cubic CoFeNbSi in F-43m, no. 216, +3% axial strain along [110] at fixed cross-section; CHGNet 0.3.0 (machine-learned potential); strain energy: 8.334 meV per atom; uniaxial stress (+ tensile, − compressive): 7.725 GPa
trigonal Cd2BeS2Se in P3m1, no. 156; PET-OMat-S (machine-learned potential); E_form: -0.66 eV per atom
W2C in Pbcn; DFT-PBEsol; E_form: -0.09 eV per atom [experiment: W2C (hexagonal): formation enthalpy = -26.4 kJ/mol (298 K)]
cubic Ga2Ni3FeV2 in Pn-3m, no. 224; DFT-PBE; maximum atom-resolved spin moment: 1.530 Bohr magnetons
hexagonal LaH2F in P6/mmm, no. 191, -1% axial strain in the [11-20] direction; SevenNet-l3i5+D3(BJ) (machine-learned potential); strain energy: 0.558 meV per atom; uniaxial stress (+ tensile, − compressive): -1.106 GPa
monoclinic ordered In0.6Al0.4As0.8Sb0.2 in Cm, no. 8; PET-OMAD-S (machine-learned potential); wavenumber of the lowest-lying optical phonon at the Brillouin zone centre (negative if imaginary): 44.69 cm⁻¹
tetragonal MoTi3CrN5 in I4mm, no. 107, using the CrTi3ZrN5 cell parameters; DFT (LDA); net magnetic moment μ: 0.22 μB/atom
hexagonal GaLi2BC2 in P-6m2, no. 187; SevenNet-0 (machine-learned potential); atomic volume: 9.7 Å3/atom
monoclinic ordered Ge0.5Si0.5O2 in P21/c, no. 14; DFT-PBEsol; static εr: 18.4
trigonal Ge2Si in P3m1, no. 156, +1.5% biaxial strain parallel to (0001); GFN1-xTB (tight binding); strain energy: 4.773 meV per atom; half-trace of the in-plane stress tensor (compression negative): 2.110 GPa
monoclinic ordered Ga0.75Al0.25As in Pm, no. 6, +1% biaxial strain parallel to (001); GFN1-xTB (tight binding); atomic volume: 23.8 Å3/atom
B2NP in P3m1; DFT-PBE; E_form: -0.25 eV per atom
alpha-lithium aluminium oxide in R-3m, no. 166, -1% biaxial strain parallel to (0001); DFT-PBE (remark: without LO-TO splitting); highest-frequency Γ mode without LO–TO splitting: 716 cm⁻¹
HfTi2Nb3N6 in C2/m, +2% uniaxial strain along [001], other dimensions held; DFT (r2SCAN); near-Fermi-level density of states (DOS, window half-width ≈ 0.4 eV): 0.421 states/eV per atom
HgSbNI2 in Amm2; DFT (LDA); CBM effective mass: 0.74 m0
tetragonal ordered PbHf0.5Ti0.5O3 in P4mm, no. 99, +1.5% biaxial strain parallel to (100); DFT-PBE; static εr: 95.0
cubic ZnNi4Zr in F-43m, no. 216, +1.6% (110) biaxial strain, out-of-plane dimension fixed; vdW-DF-cx; near-Fermi-level density of states (DOS, window half-width ≈ 0.2 eV): 0.646 states/eV per atom; strain energy: 8.857 meV per atom; half-trace of the in-plane stress tensor (compression negative): 6.668 GPa
tetragonal SnZrSr2O6 in I4/m, no. 87; WC (remark: doubtful); hole effective mass (harmonic mean over directions): 2.422 m0
orthorhombic ordered Sn0.5Ge0.5Se0.5Te0.5 in Pmm2, no. 25, +1.5% (001) biaxial strain, out-of-plane dimension fixed; DFT (LDA) (remark: without LO-TO splitting); highest-frequency Γ mode without LO–TO splitting: 162 cm⁻¹
cubic lead(II) titanate in Pm-3m, no. 221; DFT-PBE; Hill shear modulus: 91.00 GPa; polycrystalline Young's modulus (Hill): 232.5 GPa; elastic modulus C11: 285.4 GPa; elastic modulus C12: 118.3 GPa; elastic modulus C44: 96.37 GPa [experiment: C11 = 234 GPa (cubic paraelectric, 783 K), C44 = 62 GPa (cubic paraelectric, 783 K); PbTiO3 (P4mm): Young's modulus = 81 GPa (298 K)]
tetragonal indium(II) sulfide in I4/mcm, no. 140, +1.5% axial strain in the [001] direction; DFT-PBE; average transverse strain: -0.346 %
cubic double perovskite barium yttrium niobate, +0.75% biaxial strain parallel to (001); DFT (r2SCAN); theoretical lowest direct band-gap energy E_dir: 3.467 eV [experiment: unstrained Ba2YNbO6 (Fm-3m): band gap = 3.8 eV (powder, diffuse reflectance)]
monoclinic ordered Hf0.25Ti0.75O2 in Cm, no. 8, +3.6% shear, axes [001] and [010]; GFN1-xTB (tight binding); theoretical energy gap: 2.01 eV
natrotantite (Ta4Na2O11); DFT-PBEsol; theoretical lowest direct band-gap energy E_dir: 3.606 eV [experiment: smallest direct gap = 4.5 eV (powder, UV-vis diffuse reflectance)]
tetragonal Zn2GaNi in P4/mmm, no. 123, +0.5% biaxial strain parallel to (001); DFT-PBE (remark: doubtful); Fermi velocity averaged over the Fermi surface: 6.854 10⁵ m/s; strain energy: 0.092 meV per atom
rhombohedral Co7Mo3Nb3 in R3m, no. 160; BLYP; near-Fermi-level density of states (DOS, window half-width ≈ 0.4 eV): 1.179 states/eV per atom
orthorhombic ordered Nb0.25Ta0.75 in Cmmm, no. 65, using the NbW3 cell parameters; DFT (r2SCAN); theoretical energy gap: 0.00 eV
trigonal ordered Hf0.5Zr0.5S2 in P-3m1, no. 164, -2.4% biaxial strain parallel to (0001); PET-MAD-S 1.6+D3(BJ) (machine-learned potential); strain energy: 13.33 meV per atom; half-trace of the in-plane stress tensor (compression negative): -4.103 GPa
cubic AuAl3 in Pm-3m, no. 221; PET-OMat-S (machine-learned potential); wavenumber of the lowest-lying optical phonon at the Brillouin zone centre (negative if imaginary): 72.57 cm⁻¹
monoclinic Sn2InAu2Ag3 in Pm, no. 6, -2.4% axial strain along [001] at fixed cross-section; WC; near-Fermi-level density of states (DOS, window half-width ≈ 0.2 eV): 0.317 states/eV per atom
RuCoNiSi6 in I4mm; DFT (r2SCAN); near-Fermi-level density of states (DOS, window half-width ≈ 0.2 eV): 0.325 states/eV per atom
HfZrCo6B in P4mm, -1.2% biaxial strain in the (100) plane; DFT-PBE; unit cell dimension c: 7.255 Å; density: 9.825 g cm⁻³; mean nearest-neighbour distance: 2.214 Å; d_min(B–first shell): 1.902 Å; longest B–X distance (X = first-shell neighbor): 1.963 Å; strain perpendicular to the (100) plane: 0.950 %